Q: What does DFT (r2SCAN) give for triclinic AgPH2S4 [P1]?
A: The r2SCAN gap without the coupling is 2.74 eV.

Task: estimate the DFT (r2SCAN) result for orthorhombic strontium lutetium selenide SrLu2Se4 [Pnma].
Answer: r2SCAN gap without the coupling 1.75 eV

Task: estimate the DFT (r2SCAN) result for tetragonal Sr8As5H [I-4].
Answer: r2SCAN gap without the coupling 1.72 eV

Q: What does DFT (r2SCAN) give for trigonal intermetallic Rb3KLi2Bi2 [P3m1]?
A: The r2SCAN gap without the coupling is 0.50 eV.

Q: What does DFT (r2SCAN) give for triclinic C12H16O2 [P-1]?
A: The r2SCAN gap without the coupling is 3.57 eV.

Q: What does DFT (r2SCAN) give for hydrogen chloride phase III?
A: The r2SCAN gap without the coupling is 6.44 eV.

Task: estimate the DFT (r2SCAN) result for orthorhombic cesium calcium rhodium fluoride CsCaRhF6 [Imma].
Answer: r2SCAN gap without the coupling 1.53 eV

Q: What does DFT (r2SCAN) give for monoclinic rubidium lead tin sulfide Rb2PbSn2S4 [C2/m]?
A: The r2SCAN gap without the coupling is 1.08 eV.

Q: What does DFT (r2SCAN) give for cubic francium sodium lutetium iodide Fr2NaLuI6 [Fm-3m]?
A: The r2SCAN gap without the coupling is 3.84 eV.

Task: estimate the DFT (r2SCAN) result for monoclinic BiTeO4F [C2/m].
Answer: r2SCAN gap without the coupling 2.77 eV

Q: What does DFT (r2SCAN) give for tetragonal YTeF [P4/nmm]?
A: The r2SCAN gap without the coupling is 1.34 eV.

Task: estimate the DFT (r2SCAN) result for C16H24N6O8 [P-1].
Answer: r2SCAN gap without the coupling 3.85 eV

Task: estimate the DFT (r2SCAN) result for monoclinic potassium calcium hafnium selenide K2CaHfSe4 [P2/m].
Answer: r2SCAN gap without the coupling 1.24 eV

Q: What does DFT (r2SCAN) give for monoclinic potassium thallium palladium bromide KTlPdBr6 [C2]?
A: The r2SCAN gap without the coupling is 1.13 eV.

Task: estimate the DFT (r2SCAN) result for orthorhombic mercury beryllium telluride Hg2BeTe3 [Cmc21].
Answer: r2SCAN gap without the coupling 0.83 eV

Task: estimate the DFT (r2SCAN) result for triclinic Sr2P2S6·10H2O [P-1].
Answer: r2SCAN gap without the coupling 3.78 eV

Q: What does DFT (r2SCAN) give for monoclinic TlCaPS4 [P21/m]?
A: The r2SCAN gap without the coupling is 2.46 eV.

Task: estimate the DFT (r2SCAN) result for triclinic C15H13N3O2 [P-1].
Answer: r2SCAN gap without the coupling 3.22 eV

Task: estimate the DFT (r2SCAN) result for tetragonal cesium strontium phosphide CsSrP [P4/nmm].
Answer: r2SCAN gap without the coupling 1.69 eV

Task: estimate the DFT (r2SCAN) result for triclinic C32H28Ag2F2N2O4 [P-1].
Answer: r2SCAN gap without the coupling 2.43 eV

Task: estimate the DFT (r2SCAN) result for orthorhombic Na3Br2Cl [Immm].
Answer: r2SCAN gap without the coupling 5.20 eV

Task: estimate the DFT (r2SCAN) result for orthorhombic LaInOSe2 [Aem2].
Answer: r2SCAN gap without the coupling 1.31 eV

Task: estimate the DFT (r2SCAN) result for triclinic C18H15NO2 [P-1].
Answer: r2SCAN gap without the coupling 3.17 eV

Task: estimate the DFT (r2SCAN) result for monoclinic rubidium cerium silver telluride Rb2CeAg2Te4 [C2/m].
Answer: r2SCAN gap without the coupling 0.21 eV

Task: estimate the DFT (r2SCAN) result for cubic rubidium silver hafnium sulfide RbAg3HfS4 [P-43m].
Answer: r2SCAN gap without the coupling 1.69 eV

Task: estimate the DFT (r2SCAN) result for tetragonal silver mercury aluminum sulfide AgHg2AlS4 [I-42m].
Answer: r2SCAN gap without the coupling 0.87 eV

Task: estimate the DFT (r2SCAN) result for orthorhombic gallium tantalate (GaTaO4) [Pnc2].
Answer: r2SCAN gap without the coupling 3.98 eV
In experiments on GaTaO4 (P2/c), the band gap is 4.61 eV (powder, diffuse reflectance).

Q: What does DFT (r2SCAN) give for triclinic C10H22O4SeSn2 [P-1]?
A: The r2SCAN gap without the coupling is 4.04 eV.

Q: What does DFT (r2SCAN) give for cubic IrPS [P213]?
A: The r2SCAN gap without the coupling is 2.10 eV.

Q: What does DFT (r2SCAN) give for rhombohedral BaZn(SeO4)2 [R-3]?
A: The r2SCAN gap without the coupling is 4.03 eV.

Q: What does DFT (r2SCAN) give for monoclinic NaLiTeS3 [P21/m]?
A: The r2SCAN gap without the coupling is 1.11 eV.

Q: What does DFT (r2SCAN) give for tetragonal KMg4AsP2 [P4/mmm]?
A: The r2SCAN gap without the coupling is 1.42 eV.